{"formula": "Al1 Ga3 Se6", "sg": "#1", "xc": "DFT-r2SCAN", "formation energy from the elements [eV per atom]": -0.78}
{"formula": "Mg1 O6 V2", "sg": "#38", "xc": "DFT-HSE06", "formation energy from the elements [eV per atom]": -2.50, "experiment": "Mg1 O6 V2 (C2/m): formation enthalpy = -2.534 eV/atom (298 K, Kubaschewski's thermochemical tables)"}
{"formula": "Ca4 Cl1 I1 N2", "sg": "#166", "xc": "DFT-PBEsol", "formation energy from the elements [eV per atom]": -1.50}
{"formula": "LiLu2NbO6", "sg": "R3", "xc": "MACE-MPA-0 (machine-learned potential)", "formation energy from the elements [eV per atom]": -3.24}
{"formula": "Bi1 In1 Sb2 Se6", "sg": "#44", "xc": "rSCAN", "remark": "doubtful: it includes the strain energy of another functional's geometry", "formation energy from the elements [eV per atom]": -0.14}
{"formula": "Pd1 Ru1 Si1", "sg": "#216", "xc": "DFT-HSE06", "remark": "doubtful: it includes the strain energy of another functional's geometry", "formation energy from the elements [eV per atom]": -0.53}
{"formula": "Mg2ZnCd2O5", "sg": "Imm2", "xc": "DFT-HSE06", "formation energy from the elements [eV per atom]": -1.77}
{"formula": "Pb1 S2 Se2 Sn3", "sg": "#65", "xc": "DFT-PBEsol", "formation energy from the elements [eV per atom]": -0.47}
{"formula": "Ga4AsP2Sb", "sg": "I-4", "xc": "SCAN", "remark": "doubtful: it includes the strain energy of another functional's geometry", "formation energy from the elements [eV per atom]": -0.33}
{"formula": "Ba2 O6 Sb1 Sn1", "sg": "#225", "xc": "TPSS", "remark": "doubtful: it includes the strain energy of another functional's geometry", "formation energy from the elements [eV per atom]": -2.23}
{"formula": "Al1 Ir1 Rh1 Ta1", "sg": "#119", "xc": "optB88-vdW", "remark": "doubtful: it includes the strain energy of another functional's geometry", "formation energy from the elements [eV per atom]": -0.77}
{"formula": "C2 F6 O6 S2 Zn1", "sg": "#148", "xc": "SevenNet-0+D3(BJ) (machine-learned potential)", "formation energy from the elements [eV per atom]": -1.47}
{"formula": "MnPd2", "sg": "C2/m", "xc": "DFT-r2SCAN", "remark": "not the ground state", "formation energy from the elements [eV per atom]": -0.43}
{"formula": "Ag2RhO2F", "sg": "P-3m1", "xc": "DFT-PBEsol", "formation energy from the elements [eV per atom]": -0.57}
{"formula": "Cl3 Na1 Sn1", "sg": "#36", "xc": "DFT-r2SCAN", "remark": "doubtful: it includes the strain energy of another functional's geometry", "formation energy from the elements [eV per atom]": -1.45}
{"formula": "CrGeS2", "sg": "R-3m", "xc": "DFT-HSE06", "remark": "not the ground state", "formation energy from the elements [eV per atom]": -0.50}
{"formula": "P1 Sb3 Sc4", "sg": "#65", "xc": "mBEEF", "formation energy from the elements [eV per atom]": -1.13}
{"formula": "Ca1 O4 Y2", "sg": "#63", "xc": "MACE-MPA-0 (machine-learned potential)", "formation energy from the elements [eV per atom]": -3.46}
{"formula": "Ag1 Au2 Sr1 Zn2", "sg": "#164", "xc": "mBEEF", "remark": "doubtful: it includes the strain energy of another functional's geometry", "formation energy from the elements [eV per atom]": -0.49}
{"formula": "Ba4 Cl1 Sb1 Te2", "sg": "#139", "xc": "DFT-r2SCAN", "formation energy from the elements [eV per atom]": -2.01}
{"formula": "C2 Cu1 N2 O2", "sg": "#2", "xc": "rVV10", "remark": "not the ground state", "formation energy from the elements [eV per atom]": -0.33}
{"formula": "Cl3 K2 Rb1", "sg": "#164", "xc": "DFT-r2SCAN", "formation energy from the elements [eV per atom]": -2.22}
{"formula": "Mg4 S1 Te3", "sg": "#38", "xc": "vdW-DF-C09", "formation energy from the elements [eV per atom]": -0.99}
{"formula": "Cd4 Mg3 S5 Se2", "sg": "#160", "xc": "DFT-r2SCAN", "formation energy from the elements [eV per atom]": -1.13}